Simulation summary

Formula	Space group	Case	Theory	Remark	Result	measured
TaRuBa$_{2}$O$_{6}$	P4/mmm	biaxially strained by +3.6% in the (001) plane	LDA	-	density of states within about 0.2 eV of the Fermi level 0.357 states/eV per atom; spin polarisation near the Fermi level -27.54 %; largest spin moment on one atom 0.811 μB	-
MoCrN$_{2}$	P$\bar{3}$m1	pressurized to 8 GPa	optB86b-vdW	doubtful	density of states within about 0.2 eV of the Fermi level 0.661 states/eV per atom; mean Fermi velocity 4.458 10⁵ m/s	-
WN	P6$_{3}$mc	-	GGA-PBE	-	density of states within about 0.2 eV of the Fermi level 0.701 states/eV per atom; mean Fermi velocity 3.828 10⁵ m/s	-
RuPtGeSi	Pm	constrained to the PtNiGeSi lattice	GGA-PBE	-	density of states within about 0.2 eV of the Fermi level 0.574 states/eV per atom	-
Hf$_{2}$CN	R$\bar{3}$m	-	PW91	-	density of states within about 0.2 eV of the Fermi level 0.227 states/eV per atom; mean Fermi velocity 8.908 10⁵ m/s	-
ZrHfCN	P2/m	under uniaxial strain of -1% in the [001] direction	GGA-PBEsol	-	density of states within about 0.2 eV of the Fermi level 0.251 states/eV per atom; energy relative to the unstrained cell 1.856 meV/atom; uniaxial stress, positive in tension -4.497 GPa	-
Ga$_{2}$AgNi	Amm2	-	GGA-PBE	-	density of states within about 0.2 eV of the Fermi level 0.423 states/eV per atom; mean Fermi velocity 6.927 10⁵ m/s	-
IrMgPb$_{2}$O$_{6}$	Fm$\bar{3}$m	-	WC	-	density of states within about 0.2 eV of the Fermi level 0.586 states/eV per atom	-
BiHg$_{2}$Cl	R3m	-	GGA-PBE	-	density of states within about 0.2 eV of the Fermi level 0.204 states/eV per atom	-
In$_{2}$Se$_{2}$HI	Pmm2	-	LDA	-	density of states within about 0.2 eV of the Fermi level 0.526 states/eV per atom	-
Au5Bi	R32	-0.8% uniaxial strain along [1-100]	GGA-PBE	-	density of states within about 0.2 eV of the Fermi level 0.255 states/eV per atom; energy relative to the unstrained cell -0.014 meV/atom; uniaxial stress, positive in tension 0.011 GPa	-
PtVS$_{2}$Se$_{2}$	P$\bar{3}$m1	-	revPBE	-	density of states within about 0.2 eV of the Fermi level 0.335 states/eV per atom; spin polarisation near the Fermi level 63.36 %; largest spin moment on one atom 1.227 μB	-
ordered Ta$_{0.5}$Nb$_{0.5}$W	F$\bar{4}$3m	-	WC	-	density of states within about 0.2 eV of the Fermi level 0.652 states/eV per atom; mean Fermi velocity 7.231 10⁵ m/s	-
Ga$_{2}$La	P6/mmm	-	LDA	-	density of states within about 0.2 eV of the Fermi level 0.564 states/eV per atom; mean Fermi velocity 4.438 10⁵ m/s	-
fluorite-type CoSi$_{2}$	Fm$\bar{3}$m	-	GGA-PBE	-	density of states within about 0.2 eV of the Fermi level 0.353 states/eV per atom; mean Fermi velocity 7.350 10⁵ m/s	-
NbVO$_{4}$	Cmmm	biaxially strained by +2% in the (010) plane	GGA-PBEsol	-	density of states within about 0.2 eV of the Fermi level 0.595 states/eV per atom; spin polarisation near the Fermi level 84.79 %; largest spin moment on one atom 1.259 μB; energy relative to the unstrained cell 13.91 meV/atom; mean in-plane stress, positive in tension 10.10 GPa	-
quaternary Heusler CoFeMnGe	-	-	GGA-PBEsol	-	density of states within about 0.2 eV of the Fermi level 0.610 states/eV per atom; mean Fermi velocity 1.612 10⁵ m/s; spin polarisation near the Fermi level 91.01 %; largest spin moment on one atom 2.580 μB	-
B2 RuSc	Pm$\bar{3}$m	biaxially strained by -1.5% in the (001) plane	GGA-PBE	-	density of states within about 0.2 eV of the Fermi level 0.934 states/eV per atom; mean Fermi velocity 5.059 10⁵ m/s; energy relative to the unstrained cell 6.482 meV/atom; mean in-plane stress, positive in tension -4.066 GPa	-
antiperovskite Co$_{4}$N	-	+2.4% uniaxial deformation along [111], cell otherwise fixed	LDA	-	density of states within about 0.2 eV of the Fermi level 1.404 states/eV per atom; spin polarisation near the Fermi level -74.67 %; largest spin moment on one atom 1.858 μB	Co4N (Pm-3m): ordered moment = 1.48 μB (film, for Co, 300 K, XMCD)
Nb3B4	Immm	-1% biaxial strain in the (001) plane	r²SCAN	-	density of states within about 0.2 eV of the Fermi level 0.279 states/eV per atom	-
GaIn$_{2}$Sb$_{3}$	P3m1	under uniaxial strain of -3% in the [0001] direction	r²SCAN	-	density of states within about 0.2 eV of the Fermi level 0.023 states/eV per atom	-
V$_{2}$NbTaN$_{4}$	Pmm2	under biaxial strain of +3% in the (001) plane, other dimensions fixed	GGA-PBEsol	doubtful	density of states within about 0.2 eV of the Fermi level 0.107 states/eV per atom	-
RuNbO4	I-4m2	-	GGA-PBE	-	density of states within about 0.2 eV of the Fermi level 0.582 states/eV per atom	-
NbTe$_{2}$	-	ultrathin sheet	GGA-PBE	-	density of states within about 0.2 eV of the Fermi level 1.137 states/eV per atom	-